First-principles data

Q: What does r²SCAN give for the (110) surface of Zr4InN2 in Cmcm?
A: The work function is 3.0 eV.

Task: estimate the r²SCAN result for a dilute Mo solute in ordered Hf₀.₇₅Ti₀.₂₅N in R3̄m, #166.
Answer: solution enthalpy ΔH_sol of molybdenum 0.59 eV, heat of solution of molybdenum at its solubility limit 0.74 eV and misfit volume of Mo -2.1 Å3

Task: estimate the r²SCAN result for Fe₂Co₂NiAl in P3̄m1, #164.
Answer: magnetic moment 1.7 μB per atom

Task: estimate the r2SCAN+rVV10 result for Nb₃Cr₃N in Fd3̄m, #227.
Answer: magnetic moment 0.1 μB per atom

Q: What does r²SCAN give for the (110) surface of Ir3Zn5 in Cmmm?
A: The work function is 4.0 eV.

Q: What does r²SCAN give for Cᵢ in Lu₂ZrO₅ in Cmcm, #63?
A: The E_bind (single C interstitial) is -4.95 eV, the ΔV_rel(C_i) is 5.4 Å3 and the change in the cell's net magnetic moment due to a single carbon interstitial is 0.00 μB.

Q: What does r²SCAN give for Y4MgO6 in Cmcm?
A: The magnetic moment is 0.0 μB per atom.

Q: What does r2SCAN, of the electrons alone, at long wavelengths give for pyrochlore Sc₂Si₂O₇ in Fd3̄m, #227?
A: The refraction index is 2.028 and the refractive index anisotropy (Δn) is 0.000.
In experiments on Sc2Si2O7 (thortveitite, C2/m), the refractive index is 1.809 (single crystal, at 589 nm, greatest principal value).

Task: estimate the r²SCAN result for Cr7RuN16 in P-6m2.
Answer: E_f -0.2 eV per atom

Task: estimate the r²SCAN result for ZnV₃O₈ in Iba2, #45.
Answer: E_f -2.4 eV per atom

Task: estimate the r²SCAN result for Sc₃Ni₆Sn₅ in Immm, #71.
Answer: shear modulus 45 GPa and Young's modulus 121 GPa

Q: What does r2SCAN+U give for Zn₁₆TiW₇O₃₂ in C2, #5?
A: The density is 6.54 g/cm3, the energy above the lowest-energy combination of other phases is 165 meV atom⁻¹ and the density of states at the Fermi level is 0.19 per eV per atom.

Q: What does a hybrid's calculation of manganese's light (HSE06 ΔSCF on r2SCAN+U's structure, scaled to measurement) give for AgZn₃GaS₅ in P1, #1?
A: The emission energy E_em of Mn²⁺ is 2.049 eV.

Task: estimate the r2SCAN+rVV10 result for zinc-blende CdTe in F-43m.
Answer: calculated E_g (direct) 1.17 eV
Experiment gives CdTe (F-43m) a band gap of 1.45 eV (298 K).

Q: What does r2SCANh give for Cu₁₆Al₁₆PoSe₁₆S₁₅ in C2, #5?
A: The magnetic moment is 0.0 μB per atom.

Q: What does HSE06+D3 give for TaSe₇F₄₈ in R3̄, #148?
A: The volume is 15 Å³ per atom.

Task: estimate the r2SCAN+rVV10 result for the (101) N₂SeS₂O₂ surface in C2/c, #15.
Answer: surface formation energy 0.1 J/m²

Task: estimate the HSE result for CdBeTe₂ in Pna2₁, #33.
Answer: calculated E_g (direct) 2.70 eV, density 5.58 g/cm3 and energy above the lowest-energy combination of other phases 28 meV atom⁻¹

Task: estimate the r²SCAN result for the (11-20) surface of Nb2Mn3Co in P63/mmc.
Answer: surface formation energy 2.4 J/m²

Task: estimate the r²SCAN result for Ce₃Mn₄Pb₄ in Immm, #71 (remark: the magnetic order is undecided).
Answer: magnetic moment 0.1 μB per atom

Q: What does r²SCAN give for Tb₂Er₃Ge₄ in P2₁/c, #14?
A: The volume is 24 Å³ per atom.

Q: What does r2SCAN+rVV10 give for Ca4HfN4 in P-1?
A: The volume is 17 Å³ per atom.

Q: What does HSE give for SrW₂O₆ in Pnma, #62?
A: The volume is 13 Å³ per atom.

Q: What does r²SCAN give for CaAl₂C₂ in P3̄m1, #164?
A: The density is 3.02 g/cm3, the energy above the lowest-energy combination of other phases is -87 meV atom⁻¹ and the cohesive energy is 5.25 eV per atom.